DFT results

- monoclinic manganese(II) metasilicate (space group P21/c): LDA compression modulus 88 GPa; vs lab value: bulk modulus = 102 GPa (clinopyroxene P21/c)
- tetragonal palladium monosulfide: r2SCAN+D4 theoretical energy gap 0.19 eV; vs lab value: band gap = 1.6 eV (approximate, n-type)
- monoclinic lanthanum orthovanadate (space group P21/c): PBE0 theoretical energy gap 6.05 eV; vs lab value: optical gap = 3.4 eV (roughly, from a Tauc plot that assumes an indirect gap, at room temperature, by diffuse reflectance, on a polycrystal)
- C15 ZrZn2 (space group Fd-3m): rVV10 spin moment at the Zr site 0.49 μB
- CsCl-type thallium monobromide: LDA (remark: of the electrons alone, at long wavelengths) refraction index 2.68, optical anisotropy Δn 0.000; vs lab value: refractive index = 2.418 (cubic, at 589 nm)
- tetragonal TlInSe2 (space group I4/mcm): HSEsol theoretical smallest direct gap 0.95 eV; vs lab value: smallest direct gap = 1.36 eV (TlSe type, single crystal, forbidden direct transition fit, optical absorption)
- szomolnokite (FeSO4·H2O) (space group C2/c): HSEsol lattice parameter a 6.826 angstrom, cell length b 7.731 angstrom, cell length c 7.573 angstrom, ∠(a, c) 115.74 degrees; vs lab value: a = 7.086, b = 7.55 Å (295 K, synchrotron powder X-ray diffraction, on the paper's own axes)
- tetragonal InBa3S4Cl (space group I4/mcm): B3LYP atomic volume 29.9 Å3/atom; vs lab value: volume = 27.93 Å³/atom (296 K, diffraction)
- orthorhombic iron(III) oxychloride (space group Pmmn): r2SCAN+D4 lattice parameter a 3.319 angstrom, cell length b 3.724 angstrom, cell length c 7.919 angstrom; vs lab value: a = 3.79 Å (on the paper's own axes)
- monoclinic Nb2K3AsSe11 (space group Cc): RPBE (remark: it relaxed far from the starting structure) theoretical energy gap 1.29 eV
- LaAl (space group Cmcm): optB86b-vdW atomic volume 26.0 Å3/atom
- monoclinic PbAg7P3S12 (space group P21/c): AM05 lattice parameter a 10.755 angstrom, cell length b 9.858 angstrom, cell length c 21.176 angstrom, ∠(a, c) 119.17 degrees
- chalcocyanite (cupric sulfate): B3LYP (remark: in its own antiferromagnetic order) total magnetic moment per atom 0.00 Bohr magnetons per atom
- tetragonal Ga3Nb5 (space group I4/mcm): revTPSS lattice parameter a 10.258 angstrom, cell length c 5.031 angstrom; vs lab value: a = 10.306, c = 5.07 Å (W5Si3 type)
- rock-salt ytterbium(II) sulfide: revPBE+D3 G (polycrystalline average) 57.6 GPa, polycrystalline Young's modulus E 135 GPa, isotropic transverse contraction ratio 0.173, elastic modulus C11 203 GPa, elastic modulus C12 1.9 GPa, elastic modulus C13 1.9 GPa
- zinc monoselenide, at the r²SCAN equilibrium geometry: B3LYP theoretical smallest direct gap 2.63 eV; vs lab value: band gap = 2.7 eV (p-type)